DFT results

α-cristobalite SiO2(101) surface with a single-silanol density of 4.9 nm⁻², reaction O-H* + HfBr4 → O-HfBr3* + HBr (first ligand exchange), 1.63 nm² cell by transition-state theory on rev-vdW-DF2//r2SCAN+rVV10 (remark: r2SCAN+rVV10 missed its lab check on barriers; a lower path may exist) → log10 of the surface reaction rate constant in s⁻¹, starting from the adsorbed state, at 300 °C 8.2, log10 of the surface reaction rate constant in s⁻¹, starting from the adsorbed state, at 400 °C 8.9
PtCl2 adspecies on the Si-terminated (011) surface of PtSi (cell axes b < a < c) by rev-vdW-DF2 → shortest Pt-Si distance (adsorbate Pt, surface Si) 2.23 Å, shortest bond from adsorbate Pt to surface Pt 2.85 Å, shortest Cl-Si distance (adsorbate Cl, surface Si) 2.16 Å, longest Pt-Cl bond length in the adsorbate 2.79 Å
gaseous MoI2 by PBE0-D3(BJ) → μ 2.48 D, ε_HOMO -6.49 eV, computed E_gap (HOMO-LUMO) 2.66 eV, zero point energy 2.9 kJ mol⁻¹, standard molar entropy at 298 K 350 J/(mol K), harmonic wavenumber of the strongest infrared band 260 cm⁻¹
gas-phase dissociative ionization e⁻ + SiCl(NMe2) → SiCl⁺ + NMe2 + 2 e⁻ by PBE0-D3(BJ)//ωB97X-D3(BJ) (remark: not checked against measurements) → thermochemical threshold Eth(0 K) 11.34 eV
the gas-phase dissociative ionization e⁻ + EtPO3H2 → CH3CHP(O)(OH)2 + H⁺ + 2 e⁻, parent molecule: ethylphosphonic acid by CCSD(T)//ωB97X-D3(BJ) (remark: not checked against measurements) → thermochemical threshold Eth(0 K) 17.83 eV
a-Si2N2O surface with 1.7 NH2 nm⁻², 3.4 OH nm⁻² and 3.4 NH nm⁻², reaction OH* + aniline → NHPh* + H2O, 1.18 nm² cell, gas at 10 Pa by transition-state theory on rev-vdW-DF2//r2SCAN+rVV10 (remark: this method missed its lab check on sticking probabilities; its edge-sharing tetrahedra may be unusually reactive; one patch of a glass that a learned potential made; the slab has a lower form; with estimated vibrations) → log10(r_net / s⁻¹) per site at 150 °C, competing reactions neglected -11.7, log10(r_net / s⁻¹) per site at 250 °C, competing reactions neglected -9.6, log10(r_net / s⁻¹) per site at 350 °C, competing reactions neglected -8.2, log10(r_net / s⁻¹) per site at 450 °C, competing reactions neglected -7.2
Al1 N1 Ti2 (space group P6_3/mmc, No. 194) by RPBE → a 3.0131 Å, unit-cell parameter c 13.7405 Å [experiment: a = 2.989, c = 13.614 Å (powder)]
AlN(0001), with NH2 on three in four of the top Al atoms and NH3 on the rest, reaction N-H* + Mo(MeCp)(CO)2(NO) → N-Mo(CO)2(NO)* + MeCpH (Mo(MeCp)(CO)2(NO) = dicarbonyl(methylcyclopentadienyl)(nitrosyl)molybdenum), 1.00 nm² cell by HSE06-D3(BJ)//r2SCAN+rVV10 (remark: not checked against measurements; the polar slab has an unscreened field) → overall reaction energy, separated reactants to separated products 0.01 eV, net reaction energy with reactants and products at infinite separation and the surface annealed -0.27 eV
gas-phase DEA reaction ZrOF + e⁻ → ZrO + F⁻ by B2GP-PLYP-D3(BJ)//ωB97X-D3(BJ) (remark: not checked against measurements; a ground state's spin is unsure) → thermochemical threshold Eth(0 K) 2.95 eV
cubic SrTiO3 (space group Pm-3m), Al on Sr's site by r2SCAN with HSE06 band edges + a hydrogenic model with r2SCAN's band mass (remark: the host's gap is unsure; this method missed its lab check) → donor level (+/0) above Ev 3.33 eV, donor level (+/0) below Ec 0.00 eV
2×1-reconstructed (100) face of silicon with one hydrogen atom chemisorbed on every dimer atom, band of the rock of CH3 bonded to Si (mixed with the antisymmetric Si-C stretch of CH3 bonded to Si; the 3rd highest in wavenumber of 3 such; 3 modes per cell) at the reacting site after the step Si-H* + SiMe3Cl → Si-SiMe3* + HCl, 1.2 nm² cell by r2SCAN+rVV10 (remark: not checked against measurements; this method's intensities are noisy on Si and Ge, and weak ones by twofold or more; the product may have lower forms) → IR band intensity per simulation cell (electric field along the surface normal) 0.3 km/mol
2H-tungsten(IV) selenide, H interstitial (H_i) by DD-RSH-CAM → nearest-neighbor H-W distance (charge state +1) 1.91 Å, nearest-neighbor H-W distance (charge state 0) 1.86 Å
amorphous SiBCN network in which 8% of the atoms are hydrogen (simulation cell Si28B24N54C8H10), reaction B-N + H2 → B-H + H-N of one molecule with one B-N bond, at one 1.46 Å bond picked for a low transition state, with the attacked B bonded to 1 N and 2 C, and the leaving N to 1 B and 2 Si at angles of 98° and 130° to the bond, with the molecule beside it, before it reacts by r2SCAN+rVV10 (remark: the glass is a bond-switching model) → internuclear distance r between the attacked boron and the leaving nitrogen 1.46 Å, B···H separation of the attacked centre and the guest molecule's attacking atom 4.95 Å, distance d(H–H) between the molecule's attacking atom and the atom being transferred 0.75 Å, N(leaving)–H(transferred) distance 3.97 Å
gaseous GaCl2(OSiMe3), name: dichloro(trimethylsiloxo)gallium by binary-encounter-Bethe (BEB) theory on Hartree-Fock orbitals with an ωB97M-V threshold (remark: not checked against measurements) → 12 eV total electron ionisation (EI) cross-section 0.395 Å², 15 eV total electron ionisation (EI) cross-section 1.94 Å², 20 eV total electron ionisation (EI) cross-section 6.89 Å², 30 eV total electron ionisation (EI) cross-section 13.9 Å², 50 eV total electron ionisation (EI) cross-section 19.7 Å², 70 eV total electron ionisation (EI) cross-section 21.1 Å²
GaN(10-10) slab with each top Ga terminated by a single NH2 and each top N by a single H, Cl atom (in ClMoO2; bonded to Mo) of the adsorbed product of the step N-H* + MoO2Cl2 → N-MoO2Cl* + HCl, coverage 1.01 per nm² by PBEsol ΔSCF on r2SCAN+rVV10 geometries (remark: not checked against measurements; the product may have lower forms) → Cl 2p3/2 XPS chemical shift referenced to the Cl atom bonded to Mo in the free MoO2Cl2 molecule -4.02 eV
amorphous In-Ga-Zn oxide (In:Ga:Zn = 4:1:1), In atom (neighbours O at 2.14, 2.14, 2.16, 2.22 and 2.25 Å; nearest metal In at 3.16 Å; 7.15 Å from the defect) at an O vacancy holding one H (charge 0; as H on metal; the missing O was bonded to 3 In and 1 Zn; nearest metals Zn at 1.6 Å, In at 2.1 Å, In at 2.2 Å, In at 3.6 Å and In at 3.6 Å) by LAK on r2SCAN geometries (remark: a learned potential made the glass; this form is never the stable one in HSE06) → Ns↑ − Ns↓ in the atom's PAW sphere 0.001 electrons, p spin population ρp inside the atom's PAW sphere 0.001 electrons, net spin of d character in the atom's projector augmented-wave sphere 0.000 electrons